Computed values

Task: estimate the vdW-DF-cx result for Pb2V2O5(SeO3)2 (P-1).
Answer: mean atomic volume 13.9 A^3/atom
In experiments on it, the volume is 14.04 Å³/atom (293 K, diffraction).

Task: estimate the rev-vdW-DF2 result for cubic indium(III) oxide.
Answer: G_iso 57.9 GPa, polycrystalline Young's modulus E 154 GPa, ν_iso 0.330, c11 228 GPa, c12 113 GPa and c13 113 GPa
In the lab, In2O3 (phase not stated) shows a Young's modulus of 160.03 GPa (film, 298 K, crystallised by plasma bombardment at -800 V bias, on glass, 30 nm indentation depth, nanoindentation).

Q: What does B3LYP give for tetragonal europium orthovanadate (I4_1/amd) (r2SCAN-optimized structure)?
A: The calculated band gap is 3.45 eV.

Task: estimate the vdW-DF-cx result for monoclinic niobium pentafluoride (C2/m).
Answer: heat of formation -3.15 eV/atom
In experiments on it, the formation enthalpy is -1814 kJ/mol (at 298 K, by fluorine combustion calorimetry).

Task: estimate the HSE06+D3 result for Sr-åkermanite (Sr2MgSi2O7) (P-421m).
Answer: mean atomic volume 13.5 A^3/atom
Experiment gives it a volume of 13.81 Å³/atom (293 K, diffraction).

Q: What does HSE06 give for FeGe2 (I4/mcm) (remark: in its own antiferromagnetic order)?
A: The magnetization M is 0.00 μB/atom.

Task: estimate the r²SCAN result for orthorhombic CdTbCsSe3 (Cmcm).
Answer: lattice parameter b 16.119 angstrom and lattice parameter c 11.180 angstrom
Measurements on CdTbCsSe3 (Cmcm) find a = 4.261, b = 15.832, c = 11.11 Å (153 K, diffraction, on the paper's own axes).

Task: estimate the r²SCAN result for chalcopyrite copper indium telluride.
Answer: heat of formation -0.37 eV/atom
In experiments on CuInTe2 (I-42d), the formation enthalpy is -107.1 kJ/mol.

Task: estimate the r2SCAN+D4 result for sillenite-type TiBi12O20.
Answer: heat of formation -1.54 eV/atom

Task: estimate the r2SCAN+rVV10 result for monoclinic Ba2RbP5O15 (Pc).
Answer: mean atomic volume 14.8 A^3/atom
Experiment gives it a volume of 14.94 Å³/atom (173 K, diffraction).

Q: What does PBE0 give for marcasite-type osmium diphosphide?
A: The heat of formation is -0.71 eV/atom.
As measured, OsP2 (Pnnm) has a formation enthalpy of -0.455 eV/atom (298 K).

Task: estimate the an optimally tuned hybrid with spin-orbit coupling result for orthorhombic Sr2Si5N8 (Pmn2_1) (r2SCAN-optimized structure).
Answer: calculated band gap 5.13 eV
Experiment gives it an optical gap of 4.4 eV (approximate, reflection spectrum).

Q: What does PBE0 give for monoclinic KSb5S8 (Pc)?
A: The mean atomic volume is 27.9 A^3/atom.

Task: estimate the revTPSS result for hexagonal AgYbGe (P-62m).
Answer: mean atomic volume 20.0 A^3/atom
When it is measured, the volume is 19.81 Å³/atom (diffraction).

Q: What does HSE06 give for cubic strontium nitrate (Pa-3)?
A: The B0 is 31 GPa.
Experiment gives Sr(NO3)2 (Pa-3) a bulk modulus of 33.7 GPa (at 293 K).

Task: estimate the r²SCAN result for half-Heusler SnIrMn.
Answer: lattice parameter along the a axis 6.141 angstrom
As measured, SnIrMn (F-43m) has a = 6.182 Å (diffraction).